Simulation summary

GGA-PBEsol predicts that a Se-for-B substitution (Se<sub>B</sub>) (site 1 of 2) in β-molybdenum diboride in R-3m, no. 166 (on 1 of 16 sublattice sites) has a substitutional energy of 3.2 eV.

r²SCAN predicts that the (001) surface of rock-salt AgF in Fm-3m (7.3 Å film) has an ionisation energy of 5.5 eV.

GGA-PBEsol predicts that an I-for-Br substitution (I<sub>Br</sub>) in RbKPdBr<sub>4</sub> in Pmmm, no. 47 (on 1 of 16 sublattice sites) has a substitutional energy of 0.4 eV.

r²SCAN predicts that W substituting for Ti in TiCuSn4 in P4/mcc (1 in 4) has an electronic DOS in a window of about ±0.4 eV centered on the Fermi energy of 0.530 states/eV per atom.

GGA-PBEsol gives a neutral Rh vacancy (5-fold site) in CaRh2Ge2 in P4/nmm (30-atom cell) an electronic DOS in a window of about ±0.4 eV centered on the Fermi energy of 0.444 states/eV per atom.

HSE12s predicts that CoCuAl<sub>2</sub> in Cmme, no. 67 has an electronic DOS in a window of about ±0.4 eV centered on the Fermi energy of 0.100 states/eV per atom.

In the lab, undoped AgIn5Te8 (P-42m) shows a band gap of 1.11 eV (optical). HSE06 gives Sb substituting for Te (next to 1 Ag and 2 In) in AgIn5Te8 in P-42m (1 in 16) a calculated largest energy gap near the Fermi level of 0.334 eV and a calculated HOMO-LUMO gap of 0.000 eV.

SevenNet-0 (machine-learned potential) gives the (100) face of SrAgZn<sub>2</sub>In in Imm2, no. 44 (6.5 Å thick) an E<sub>surf</sub> of 0.6 J m-2.

HSE06 gives a Si-for-Ga substitution (Si<sub>Ga</sub>) in TlGaF<sub>6</sub> in R-3, no. 148 (on 1 of 4 sublattice sites) (remark: doubtful: it includes the strain energy of another functional's geometry) a substitutional energy of -2.1 eV.

HSE06 gives Ca2Ni3O8 in C2/m a calculated bandgap energy of 2.5 eV.

rev-vdW-DF2 predicts that the (100) surface of avogadrite (KBF4) in Pnma (13.0 Å film) has an ionisation energy of 8.1 eV.

HSE06 gives the (11-20) face of SrRhZnIn in R3m, no. 160 (4.4 Å thick) an electron work function of 3.1 eV.

GGA-PBEsol predicts that CoCuAl in P2<sub>1</sub>/m, no. 11 has a total magnetic moment per atom of 0.4 μB per atom.

optB88-vdW predicts that neutral W on the Mo site (W<sub>Mo</sub>) (site 2 of 5) in WMo<sub>11</sub> in Immm, no. 71 (24-atom cell, Mo-rich growth conditions) (remark: doubtful: it includes the strain energy of another functional's geometry) has an E<sub>form</sub> of 0.0 eV.

GGA-PBEsol predicts that a Te-for-Br substitution (Te<sub>Br</sub>) in a sheet of rhodium(III) bromide (on 1 of 24 sublattice sites) has a total spin moment m<sub>s</sub> of the cell of 1 Bohr magnetons and a maximum spin magnetic moment on a single atom of 0.339 Bohr magnetons.

HSE06 gives TaNb<sub>4</sub>Mo<sub>5</sub> in P4/mmm, no. 123 an electronic DOS in a window of about ±0.2 eV centered on the Fermi energy of 0.578 states/eV per atom.

optPBE-vdW gives YIr<sub>3</sub> in C2/m, no. 12 (remark: doubtful: it includes the strain energy of another functional's geometry) a ΔE<sub>f</sub> of -0.6 eV per atom.

GGA-PBEsol predicts that a Ni-for-Cu substitution (Ni<sub>Cu</sub>) in WPt<sub>6</sub>Cu in P4/mmm, no. 123 (on 1 of 4 sublattice sites) has an electronic DOS in a window of about ±0.4 eV centered on the Fermi energy of 0.783 states/eV per atom, a near-E<sub>F</sub> spin polarization of -7.92 %, a total spin moment m<sub>s</sub> of the cell of 1.361 Bohr magnetons and a maximum spin magnetic moment on a single atom of 0.728 Bohr magnetons.

GGA-PBEsol gives a neutral missing Ta atom (v<sub>Ta</sub>) in Ti<sub>2</sub>Ta<sub>2</sub>Co in I4/mmm, no. 139 (25 atoms/cell) an average displacement of first-nearest-neighbor atoms away from the defect site of -0.025 Å and a maximum host-atom displacement of 0.177 Å.

GGA-PBEsol predicts that SrIrZn<sub>2</sub> in R-3m, no. 166 has a Debye temperature from elastic wave velocities of 198.7 K.

r²SCAN gives the (110) face of ScZrSe in P4/nmm, no. 129 (10.7 Å thick) an E<sub>surf</sub> of 1.0 J m-2.

r²SCAN predicts that a neutral As vacancy (site 6 of 7) in Ga3Al4As7 in Cm (28-atom cell) (remark: doubtful: the moment doesn't fit the electron count, so bands are partly filled on this k-mesh) has a calculated HOMO-LUMO gap of 0.000 eV.

r²SCAN+rVV10 predicts that neutral Ti on the Ru site (Ti<sub>Ru</sub>) in Ti<sub>2</sub>VRuO<sub>6</sub> in R3, no. 146 (40-atom supercell, elemental reference states) (remark: doubtful: it includes the strain energy of another functional's geometry) has an E<sub>form</sub> of -5.3 eV.

SevenNet-0 (machine-learned potential) predicts that a Te-for-Se substitution (Te<sub>Se</sub>) in Mg<sub>3</sub>ZnSe<sub>4</sub> in P-43m, no. 215 (on 1 of 16 sublattice sites) has a substitutional energy of 0.8 eV.